First-principles data

β-GaS
functional: rev-vdW-DF2
average volume per atom: 21.8 Å^3/atom
expt.: volume = 21.57 Å³/atom (diffraction)

TaB [Cmcm]
functional: r2SCAN
average volume per atom: 11.2 Å^3/atom
expt.: volume = 11.21 Å³/atom (diffraction)

monoclinic Y3Rh7P4 [No. 12]
functional: r2SCAN
average volume per atom: 15.7 Å^3/atom

tetragonal PbPr2O2 [No. 139]
functional: r2SCAN
average volume per atom: 23.7 Å^3/atom

monoclinic Dy2Hg3 [No. 11]
functional: r2SCAN
average volume per atom: 24.5 Å^3/atom

Zr2NiAl3 [R-3m]
functional: PBEsol
average volume per atom: 16.3 Å^3/atom

CaZn3Te4 [I-42m]
functional: HSE06
average volume per atom: 32.6 Å^3/atom

orthorhombic HfTi2N3 [No. 71]
functional: r2SCAN
average volume per atom: 10.3 Å^3/atom

monoclinic Ba5SrO6 [No. 12]
functional: HSE06
average volume per atom: 20.5 Å^3/atom

monoclinic BaCu3Ge2 [No. 12]
functional: r2SCAN
average volume per atom: 19.0 Å^3/atom

tetragonal Hf5BN4 [No. 87]
functional: r2SCAN
average volume per atom: 12.0 Å^3/atom

SbAsSe3 [Pnma]
functional: HSE06+D3
average volume per atom: 24.7 Å^3/atom